Simulation summary

crystal	symmetry	functional	remark	E_form [eV atom⁻¹]	experimental value
Hf3ZrSb2As2	P-6m2	DFT-PBEsol	-	-0.90	-
AlMnPd6	P4/mmm	DFT-HSE06	doubtful	-0.63	-
CsKMgPb	Ama2	WC	-	-0.21	-
MgCdCu4O6	Pmm2	rMS-RPBEl	doubtful: it includes the strain energy of another functional's geometry	-0.80	-
Rh2Ag	P-3m1	PET-OMat-S (machine-learned potential)	-	0.16	-
RbGaBiH	P3m1	DFT-PBEsol	-	-0.26	-
MgInSnPb	P4mm	DFT-HSE06	doubtful: it includes the strain energy of another functional's geometry	-0.02	-
SrZnC2O6	R-3	DFT-r2SCAN	-	-2.02	-
La9Ir2Sn3	P-3m1	mBEEF	doubtful: it includes the strain energy of another functional's geometry	-0.63	-
Sr2TiRuO6	Fm-3m	LAK	-	-2.85	-
ZrPd2In	P4/mmm	DFT-PBEsol	-	-0.62	-
B2AsSb	R3m	BEEF-vdW	-	0.26	-
TiNi2Au	P4/mmm	DFT-r2SCAN	-	-0.26	-
FeMnSb2O8	Cmmm	DFT-r2SCAN	-	-1.74	-
Ba3SrMg4	P4/mmm	WC	doubtful: it includes the strain energy of another functional's geometry	-0.06	-
Ta6InSn	Pm-3	DFT-HSE06	doubtful: it includes the strain energy of another functional's geometry	-0.03	-
GdNi5	P6/mmm	SevenNet-0 (machine-learned potential)	-	-0.33	formation enthalpy = -165 kJ/mol (powder, direct synthesis calorimetry)
87R-SiC	R3m	SG4	-	-0.28	SiC (phase not stated): formation enthalpy = -0.338 eV/atom (298 K)
Rh4NiAgZn6	I4/mmm	DFT-PBEsol	-	-0.31	-
CeLi2Zn3	P6/mmm	MACE-MPA-0 (machine-learned potential)	-	-0.15	-
CaY2O4	Fd-3m	DFT-r2SCAN	-	-3.69	-
Ba2Rh2Zn	R-3m	DFT-PBEsol	-	-0.26	-
Nb2SiC	P63/mmc	PET-OMAD-S (machine-learned potential)	-	-0.64	-
NiPtAg12	P-1	DFT-HSE06	-	0.05	-
ScPtAu2	P4/mmm	RPA@PBEsol	doubtful: it includes the strain energy of another functional's geometry	-0.65	-
Hg3Mn3Se2Te4	P3m1	DFT-r2SCAN	doubtful: it includes the strain energy of another functional's geometry	-0.39	-
Cu3Ga2	P-3m1	PET-MAD-S 1.6 (machine-learned potential)	-	-0.06	-
Ti4RhCu	Cmmm	DFT-PBEsol	-	-0.36	-
In2TeSe	Fmmm	SCAN+rVV10	-	-0.39	-
Sc5Au3	P4/mmm	DFT-HSE06	-	-0.60	-
Si3C2Ge	Cm	SevenNet-l3i5 (machine-learned potential)	-	0.13	-
Ca2Au5Al2	P4/mmm	optPBE-vdW	-	-0.65	-